r²SCAN+D3(BJ) run on trippkeite CuAs₂O₄, -0.75% biaxial strain in the (110) plane (remark: doubtful) finished: mean electron effective mass = 2.78 electron masses
DFT (LDA) run on Bi₂O₂Se (space group I4/mmm), +1.5% shear strain between [001] and [100] finished: mean electron effective mass = 0.17 electron masses [experimental value: unstrained Bi2O2Se (tetragonal anti-ThCr2Si2 type, I4/mmm): electron mass 0.17 m_e (single crystal, in the basal plane, Shubnikov-de Haas)]
DFT (PBEsol) run on ordered RbTe₀.₇₅Se₀.₂₅ (space group Pm), +3% biaxial strain in the (001) plane, other dimensions held finished: mean electron effective mass = 0.61 electron masses
DFT (LDA) run on Sc₆AsN₅ (space group P31m), +0.5% biaxial strain in the (0001) plane (remark: doubtful: it relaxed to a cell whose proportions differ from the given one's by over 8%) finished: volume = 14.8 Å³ per atom
DFT (r2SCAN) run on SnS₂, 2D slab, -1.2% biaxial strain in its plane (remark: without LO-TO splitting) finished: highest zone-center phonon frequency = 370 cm⁻¹
DFT (LDA) run on Sn₄LaCa (space group F4̄3m) (remark: doubtful) finished: density of states within about 0.2 eV of the Fermi level = 0.754 states/eV per atom
PBEsol+SOC run on ErCsS₂ (space group R3̄m) finished: net magnetic moment = 0.71 μB per atom
DFT (LDA) run on MoZrTi₂Se₈ (space group C2/m), +3% biaxial strain in the (100) plane finished: net magnetic moment = 0.15 μB per atom
DFT (PBEsol) run on Nb₄W (space group C2/m) finished: volume = 17.0 Å³ per atom
DFT (PBEsol) run on Cu2Ni3Sn2 (space group C2/m), -1.5% biaxial strain in the (001) plane finished: density of states within about 0.2 eV of the Fermi level = 0.573 states/eV per atom, energy relative to the unstrained cell = 3.436 meV/atom, mean in-plane stress, positive in tension = -2.289 GPa
PET-OMAD-S+D3(BJ) (machine-learned potential) run on Hf3PtSe8 (space group P1), P1 order finished: bulk modulus = 45 GPa
DFT (r2SCAN) run on Al₇GaP₂As₆ (space group Pm) (remark: doubtful) finished: mean electron effective mass = 0.33 electron masses
TPSSh run on Sr2ZrPbO6 (space group C2/m) finished: computed band gap = 3.39 eV
mTASK run on CdGeP₂ (space group P4̄m2) finished: computed band gap = 0.62 eV [experimental value: CdGeP2 (I-42d): band gap 1.8 eV]
DFT (PBEsol) run on Si₃TeO₈ (space group C2) finished: volume = 13.9 Å³ per atom
DFT (PBEsol) run on Mg₃Ir₄Si (space group I4/mmm) finished: density of states within about 0.2 eV of the Fermi level = 0.350 states/eV per atom, shear modulus (Hill average) = 102.5 GPa, Young's modulus (Hill average) = 260.2 GPa, elastic constant C11 = 343.6 GPa, elastic constant C12 = 115.8 GPa, elastic constant C13 = 125.8 GPa